Compound, Symmetry, Case, lab value, Functional, Remark, Result
rhombohedral GaScO3, "R3m, No. 160", -, -, GGA-PBE, -, hole effective mass (harmonic mean over directions) 0.635 mₑ
tetragonal Ba2Mn2OSe2F2, "I4/mmm, No. 139", ferromagnetic (101) planes stacked antiferromagnetically, -, LDA+U, doubtful: it includes the strain energy of another functional's geometry, E − EFM (FM-initialized reference) -100.8 meV per Mn atom
monoclinic PbSnBr2I2, "Pm, No. 6", +2.4% (001) biaxial strain, -, rev-vdW-DF2, -, strain energy 3.510 meV/atom; mean in-plane normal stress in the tension-positive convention 0.586 GPa
monoclinic InCu7O4, "P2/m, No. 10", +1.5% (100) biaxial strain, -, PBE0, -, "theoretical direct gap Eg,dir 2.320 eV"
AgO, P42/mmc, +1.5% biaxial strain in the (001) plane, -, PET-OMat-S (machine-learned potential), without LO-TO splitting, ω_max(Γ) 421 1/cm
hieratite (K2SiF6), -, -, "a = 8.142 Å (diffraction), density 2.75 g/cm³ (hieratite)", r²SCAN, -, unit-cell edge length a 8.017 Å; ρ_calc 2.840 g cm⁻³; mean nearest-neighbor separation 1.956 Å
tetragonal ZnZr2, "I4/mmm, No. 139", -, -, LDA, -, volume per atom 18.9 Å³/atom
monoclinic ScAl3O6, "Cm, No. 8", +3.6% (100) biaxial strain, -, PBE0, -, "theoretical direct gap Eg,dir 6.867 eV"